First-principles data

Formula  Symmetry  Case  Theory  Theoretical band gap [eV]  expt.
(101) MgCa₄Sr surface  P4/mmm  11.6 Å film  HSE06 hybrid DFT  0.00  -
Ti2TaMo6  C2/m  (010) surface, 19.8 Å film  rMS-RPBEl  0.00  -
Pt₄Ti  -  (001)-oriented film, about 14 Å thick (on the ordered crystal's own axes), with Au for the outermost Pt  OFR2  0.00  -
Rb3KIn4Sb4H4  R3m  -  HSE06 hybrid DFT  1.39  -
(10-10) Cu₂V surface  P6/mmm  17.9 Å film  rev-vdW-DF2  0.00  -
Ti2VMo2  R-3m  -  HSE06 hybrid DFT  0.00  -
(001) AgCr₂S₄ surface  C2/m  15.8 Å film  HSE06 hybrid DFT  0.00  -
PdCoGe₂Si₂  R3m  -  HSE06 hybrid DFT  0.00  -
Ga₃InAg₃  P6₃/mmc  -  SG4  0.00  -
(101) PtZr₄Si surface  P4/mcc  4.2 Å film  HSE06 hybrid DFT  0.00  -
(100) Al₂GaAs₃ surface  Pmn2₁  12.1 Å film  HSE06 hybrid DFT  1.64  -
(100) Fe₂YGeP surface  I4mm  5.8 Å film  HSE06 hybrid DFT  0.00  -
(100) Fe₄LuGe₂ surface  P4₂/mnm  10.5 Å film  HSE12  0.00  -
Ru3Pt2Ag  Cm  (010) surface, 6.8 Å film  HSE06 hybrid DFT  0.00  -
LiO  P4₂/mnm  -  DD-r2SCANH  8.05  LiO (P63/mmc): optical gap = 3.0 eV (powder, 295 K, UV/Vis diffuse reflectance)
(100) SnRuLi₂O₆ surface  Pnn2  4.9 Å film  GGA-PBEsol  0.47  -